Simulation summary

Calculations on Ag5GaAs (P4/mmm) with rVV10 yield a volume of 19.6 Å³ per atom.

Calculations on Mn2Fe2Al7 (C2/m, no. 12) with DFT-r2SCAN yield a volume of 13.9 Å³ per atom.

With vdW-DF2, we obtain for Sc2HfZr2Co2 (P1, no. 1) (under uniaxial strain of +2% in the [100] direction) (remark: doubtful: the average over energy may be far from the value at the Fermi level itself, and can even change the other way) a density of states within about 0.4 eV of the Fermi level of 1.181 states/eV per atom.

Calculations on CO2 (Pa-3, no. 205) (at p = 1 GPa) with r2SCAN+D3(BJ) yield a mean electron effective mass of 0.71 electron masses.

With LDA+U, we obtain for Ca2PbO3 (P-3m1, no. 164) a mean electron effective mass of 1.08 electron masses.

Calculations on Tl2HgSnS4 (C2, no. 5) with rSCAN yield a computed smallest direct gap of 1.750 eV.

With PET-MAD-S 1.6 (machine-learned potential), we obtain for YNiSb (F-43m, no. 216) (biaxial ε∥ = +0.8%, (001) plane) a volume of 21.4 Å³ per atom. When unstrained YNiSb (F-43m) is measured, the volume is 20.96 Å³/atom (diffraction).

Calculations on SrNiRuGe2 (I-4m2, no. 119) (biaxial ε∥ = -1.6%, (100) plane) with vdW-DF-cx yield a density of states within about 0.2 eV of the Fermi level of 0.384 states/eV per atom.